{"compound": "NiPt₄Fe₄", "space_group": "I4/mmm", "system": "external pressure of 16 GPa", "method": "HSE12", "magnetic moment per atom [μB/atom]": 1.74}
{"compound": "Sc₂GeO₅", "space_group": "C2/c", "system": "uniaxial strain ∥ [010]: -1%", "method": "rigid-ion Morse (force field)", "E_strained − E_unstrained [meV atom⁻¹]": 0.745, "uniaxial stress σ (positive in tension) [GPa]": -1.888}
{"compound": "MnCr₄AgSe₈", "space_group": "F4̄3m", "method": "HSE06", "calculated band gap [eV]": 0.00}
{"compound": "WNbTa₆C₄N₄", "space_group": "Fmm2", "system": "uniaxial strain ∥ [010]: +2%", "method": "r2SCAN+SOC", "DOS within ~0.4 eV of EF [states/eV per atom]": 0.424}
{"compound": "Sn₆Cu₃Ag₂Fe", "space_group": "P3m1", "method": "r²SCAN", "reflectance at 589 nm [%]": 73.83, "refractive index at 589 nm": 2.354, "imaginary refractive index (589 nm)": 4.974, "refractive index at 193 nm": 0.862, "imaginary refractive index (193 nm)": 1.939}
{"compound": "ZnAg₂GeTe₄", "space_group": "I4̄2m", "method": "PET-OMAD-S (machine-learned potential)", "C44 [GPa]": 24.15, "ν_VRH": 0.340, "longitudinal sound speed in the polycrystalline material [km/s]": 3.417, "transverse wave speed cT in a polycrystalline solid [km/s]": 1.683, "Debye temperature (elastic) [K]": 181.2}
{"compound": "LaClAt₂", "space_group": "R3m", "system": "+3% equibiaxial strain in (0001), other strain components zero", "method": "TASK", "harmonic mean of the directional hole effective masses [m₀]": 0.743}
{"compound": "Tl₂TaTi₃C₂", "space_group": "P3m1", "system": "external pressure of 6 GPa", "method": "HSE06", "average volume per atom [A^3/atom]": 14.6}
{"compound": "Sr₂OTe", "space_group": "P4/nmm", "method": "PET-OMAD-S (machine-learned potential)", "average volume per atom [A^3/atom]": 26.3}
{"compound": "C6H5ClN2", "space_group": "P-1", "method": "HSE06+D3", "calculated band gap [eV]": 3.52}
{"compound": "Y₃Li₂NaS₆", "space_group": "C2/m", "method": "HSE06", "Debye temperature (elastic) [K]": 365.6}
{"compound": "MgTe", "space_group": "F4̄3m", "system": "external pressure of 3 GPa", "method": "r²SCAN", "effective mass of electrons [m₀]": 0.36}
{"compound": "Sn₄AgPd", "space_group": "P4/mmm", "method": "HSE06", "DOS within ~0.2 eV of EF [states/eV per atom]": 0.352}
{"compound": "ordered Cs₂NaSb₀.₅P₀.₅", "space_group": "P6̄m2", "method": "r2SCAN0", "calculated band gap [eV]": 1.76}
{"compound": "MoTaS₂Se₂", "system": "nanosheet", "method": "LDA", "calculated band gap [eV]": 0.00}
{"compound": "Y₃Ba₇S₂", "space_group": "Cmmm", "method": "MACE-MPA-0 (machine-learned potential)", "bulk modulus K [GPa]": 18}
{"compound": "B₄AlP₃Sb₂", "space_group": "Imm2", "method": "PBEsol", "E_f [eV per atom]": 0.06}
{"compound": "Al₈Ni₂PtIrCo₄", "space_group": "Fmm2", "method": "r²SCAN", "magnetic moment per atom [μB/atom]": 0.23}
{"compound": "K₄Sn₄As₂BiSb", "space_group": "I4mm", "method": "HSE06", "average volume per atom [A^3/atom]": 35.9}
{"compound": "C₂₄H₂₀Si", "space_group": "P4̄2₁c", "method": "HSE06+D3", "average volume per atom [A^3/atom]": 9.7, "observed": "volume = 10.29 Å³/atom (293 K, diffraction)"}
{"compound": "C", "space_group": "C2/m", "system": "+0.5% uniaxial strain along [100]", "method": "SCC-DFTB (tight binding)", "average volume per atom [A^3/atom]": 6.1, "observed": "unstrained C (Fd-3m): volume = 5.67 Å³/atom (diffraction)"}
{"compound": "ScAs₃Se₄Te₂", "space_group": "Cm", "method": "B3LYP", "remark": "doubtful", "calculated minimum direct band gap [eV]": 1.370}
{"compound": "ordered Cs₀.₅Na₀.₅O₄Br₀.₅Cl₀.₅", "space_group": "R3m", "method": "r²SCAN", "average volume per atom [A^3/atom]": 16.1}
{"compound": "CrCsS₂", "space_group": "Immm", "system": "ferromagnetic (100) sheets with alternating magnetization", "method": "r²SCAN", "density ρ [g/cm^3]": 3.376, "mean nearest-neighbour (NN) spacing [angstrom]": 2.568}
{"compound": "PbPt₇", "space_group": "Fm3̄m", "system": "biaxial ε∥ = -2%, (110) plane", "method": "r²SCAN", "average volume per atom [A^3/atom]": 16.2}
{"compound": "Ir₂RhSc₃Ge₃", "space_group": "Amm2", "method": "SevenNet-l3i5 (machine-learned potential)", "E_f [eV per atom]": -0.97}
{"compound": "SrFeAlSe4", "space_group": "P4/nbm", "system": "at 2 GPa", "method": "PBEsol", "unit-cell parameter a [angstrom]": 7.528, "lattice constant c [angstrom]": 5.973, "density ρ [g/cm^3]": 4.772, "mean nearest-neighbour (NN) spacing [angstrom]": 2.490, "smallest first-neighbour distance of aluminum [angstrom]": 2.400, "largest Al–ligand distance in the first coordination shell [angstrom]": 2.400}
{"compound": "Al₄NiCo₅Ti₂", "space_group": "I4/mmm", "system": "uniaxial strain ∥ [001]: +1%", "method": "r²SCAN", "average volume per atom [A^3/atom]": 12.0}
{"compound": "Hf4Fe2IrRh", "space_group": "P4/mmm", "method": "PBEsol", "E_f [eV per atom]": -0.63}
{"compound": "FeAl₅V₂", "space_group": "Cmmm", "system": "external pressure of 10 GPa", "method": "PBEsol", "magnetic moment per atom [μB/atom]": 0.48}
{"compound": "Pd₃S", "space_group": "Cmcm", "system": "biaxial ε∥ = -2%, (010) plane", "method": "r²SCAN", "largest Pd–ligand distance in the first coordination shell [angstrom]": 2.363, "lattice strain perpendicular to the (010) planes [%]": 1.971}
{"compound": "Rh₂CrCd", "space_group": "P4/mmm", "method": "HSE06", "remark": "doubtful: a missing or small moment may come from starting with too little spin, or none", "C33 [GPa]": 286.4, "C44 [GPa]": 101.5}